crystal	symmetry	case	method	remark	result	experiment
C5H9NO3S	P1, no. 1	at 1.5 GPa	HSE06+D3(BJ)	without LO-TO splitting	maximum zone-center phonon frequency (no LO-TO splitting) 3526 cm⁻¹	C5H9NO3S (P1) at ambient pressure: highest zone-centre phonon 3390 cm⁻¹ (FTIR)
HfMoN2	P-6m2	at 4 GPa	DFT (r2SCAN)	-	unit cell dimension a 3.141 angstrom; lattice parameter c 10.19 angstrom; crystallographic density D_x 11.53 g/cm3; mean NN distance 2.183 angstrom; shortest Mo nearest-neighbour distance 2.195 angstrom; longest Mo bond length in the first coordination shell 2.227 angstrom	-
ZnGeN2	R3m, no. 160	-	hybrid DFT (HSE06)	-	calculated smallest direct gap 0.512 eV	ZnGeN2 (orthorhombic, Pna21): band gap 3.3 eV
Hf2FeSi2	Immm, no. 71	-	DFT (PBEsol)	-	incompressibility 184 GPa	-
Hg3BeSTe3	Pmm2, no. 25	-	SOGGA	-	mean density of states in a window of roughly ±0.2 eV centred on E_F 0.026 states/eV per atom	-
NbTiN2	P4/mmm, no. 123	-1.6% biaxial strain in the (001) plane	DFT (r2SCAN)	-	ε_⊥ (normal to the (001) plane) 0.855 %	-
TiBaO3	I4/m, no. 87	-	AK13	-	calculated bandgap 3.2 eV	TiBaO3 (tetragonal, P4mm): band gap 3.3 eV
AsGaCl6	R-3, no. 148	-	LMBJ	-	electron effective mass m* 0.84 m₀	-
C4H5N3O2	P1, no. 1	-1% uniaxial strain along [010]	DFT (r2SCAN)	-	calculated smallest direct gap 2.530 eV	-
WTi4C2N3	R3m, no. 160	-	DFT (PBEsol)	-	volume 10 Å3/atom	-
Ga2Ca2O5	Ima2, no. 46	+2.4% uniaxial strain along [010]	hybrid DFT (HSE06)	-	optical absorption threshold at 10 per micron 5.478 eV; reflectance R at λ = 589 nm 8.907 %; refractive index n (λ = 589 nm) 1.851; Im(ñ) at 589 nm 0.000; refractive index n (λ = 193 nm) 2.161; Im(ñ) at 193 nm 0.260	-
ZrCa2O4	I4/mmm, no. 139	-	LAK	-	calculated bandgap 3.8 eV	-